LaYRh (P2_1/c, #14) was studied in r2SCAN, where its second-order elastic constant C11 equals 84.1 GPa, its second-order elastic constant C12 equals 42.7 GPa, its second-order elastic constant C13 equals 43.3 GPa, its second-order elastic constant C22 equals 88.9 GPa, its second-order elastic constant C23 equals 39.2 GPa and its second-order elastic constant C33 equals 76.7 GPa.

Within r2SCAN, Ba8Bi4O17 (Cm) is found to have an electron DOS effective mass of 2.3 m_e, a NC (300 K) of 8.6e+19 cm^-3, a CB1–CB2 separation of 0.66 eV, a mh* of 1.4 m_e, a mdh* of 1.6 m_e and an effective density of states in the valence band at 300 K of 5.2e+19 cm^-3.

Within r2SCAN, LaPt2Al4Si (P4/nmm, #129) is found to have a magnitude of the Al quadrupole coupling constant of 7.18 MHz, a highest nuclear quadrupole resonance frequency of aluminum of 2.09 MHz, a Vzz(Si) of -1.45 ×10²¹ V/m² and an asymmetry parameter η of the Si EFG tensor of 0.00.

Sc10Si3As3 (P-62m, #189) was studied in r2SCAN, where its formation enthalpy equals -1.0 eV/atom.

YMg4Ga2 (P4_2/mnm, #136) was studied in r2SCAN, where its ε″ (interband, 0.5 eV) equals 71, its ε″ (interband, 0.75 eV) equals 47, its ε″ (interband, 1 eV) equals 34, its ε″ (interband, 1.25 eV) equals 29, its ε″ (interband, 1.5 eV) equals 32 and its ε″ (interband, 2 eV) equals 23.

AlCr2VO6 (R3) was studied in r2SCAN+U, where its second-order elastic constant C11 equals 397 GPa, its second-order elastic constant C12 equals 153 GPa, its second-order elastic constant C13 equals 160 GPa, its second-order elastic constant C33 equals 385 GPa, its second-order elastic constant C44 equals 129 GPa and its second-order elastic constant C14 equals -4.0 GPa.

Within r2SCAN, BaMgCu (P-62m, #189) is found to have a mean net atomic charge of Ba from Bader analysis of 1.03 e, a mean net atomic charge of Mg from Bader analysis of 0.75 e and a mean net atomic charge of Cu from Bader analysis of -1.78 e.

Within r2SCAN, Na3LiWO5 (P-1, #2) is found to have a mean net atomic charge of Na from Bader analysis of 0.87 e, a mean net atomic charge of Li from Bader analysis of 0.90 e, a mean net atomic charge of W from Bader analysis of 3.09 e and a mean net atomic charge of O from Bader analysis of -1.32 e.

calcium zirconium selenide (Pnma, #62) was studied in r2SCAN+rVV10, where its mean atoms-in-molecules (AIM) basin volume for Ca equals 14.2 Å3, its mean atoms-in-molecules (AIM) basin volume for Zr equals 13.4 Å3 and its mean atoms-in-molecules (AIM) basin volume for Se equals 31.8 Å3.

TlV3O6(SeO3)2 (P6_3, #173) was studied in r2SCAN+rVV10, where its volume per atom equals 14 A^3/atom. Experiment gives it a volume of 13.96 Å³/atom (296 K, diffraction).

Within r2SCAN, the 119Sn Mössbauer spectrum of K3Sn(CO3)(PO4) (P21/m) is found to have an isomeric shift of Sn referred to CaSnO3 or SnO2 of 3.14 mm/s, a ΔEQ(Sn) of 1.95 mm/s, a Vzz(Sn) of -23.5 ×10²¹ V/m² and an asymmetry parameter η of the Sn EFG tensor of 0.08.

chromic anhydride (C2/c, #15) was studied in r2SCAN+rVV10, where its number of electrons in occupied 3d states per Cr atom equals 3.9, its VBM-referenced center of mass of the occupied Cr 3d partial DOS equals -3.52 eV, its number of electrons in occupied 2p states per O atom equals 4.5 and its VBM-referenced center of mass of the occupied O 2p partial DOS equals -2.15 eV.

Hf2Fe3Si (P6_3/mmc, #194) was studied in r2SCAN, where its mean net atomic charge of Hf from Bader analysis equals 1.38 e, its mean net atomic charge of Fe from Bader analysis equals -0.60 e and its mean net atomic charge of Si from Bader analysis equals -0.94 e.

MgWPt6 (Fm-3m, #225) was studied in r2SCAN, where its formation enthalpy equals -0.5 eV/atom.

Within HSE06, Na3PaPu3Te8 (R-3m) is found to have a calculated band gap of 1.9 eV.

LiLa2IrO6 (P21/c) was studied in r2SCAN, where its θCW equals 33 K.

Within r2SCAN, Ta3V8Sn (P3m1) is found to have a Vzz(Sn) of 0.79 ×10²¹ V/m² and an asymmetry parameter η of the Sn EFG tensor of 0.00.

Cs2Li2CeO4 (C2/m, #12) was studied in r2SCAN, where its electron m* (∥ b) equals 14 m_e.

Within r2SCAN+rVV10, C11H15N3O7 (P-1, #2) is found to have a mean net atomic charge of C from Bader analysis of 0.34 e, a mean net atomic charge of H from Bader analysis of 0.16 e, a mean net atomic charge of O from Bader analysis of -0.81 e and a mean net atomic charge of N from Bader analysis of -0.15 e.

Within r2SCAN+rVV10, Rb2AgCrSe4 (Fddd, #70) is found to have a magnetic moment on the silver atom of -0.03 μB, a magnetic moment on the chromium atom of 1.46 μB and a magnetic moment on the selenium atom of -0.08 μB.

La3NiZn2 (Pnma) was studied in r2SCAN, where its number of electrons in occupied 3d states per Zn atom equals 9.9 and its occupied Zn 3d band center relative to the Fermi level equals -7.19 eV.

TaNbAl2 (P4/mmm, #123) was studied in r2SCAN, where its position of the reflectivity dip equals 420 nm and its minimum reflectance of the dip equals 44 %.

Sc2RhAl (F-43m) was studied in r2SCAN, where its electron DOS effective mass equals 8.9 m_e, its NC (300 K) equals 6.7e+20 cm^-3, its CB1–CB2 separation equals 0.11 eV, its mh* equals 0.85 m_e, its mdh* equals 3.4 m_e and its effective density of states in the valence band at 300 K equals 1.5e+20 cm^-3.

Pd4Pt4Sn (I4/mmm) was studied in r2SCAN, where its number of electrons in occupied 5p states per Sn atom equals 2.5 and its occupied Sn 5p band center relative to the Fermi level equals -4.58 eV.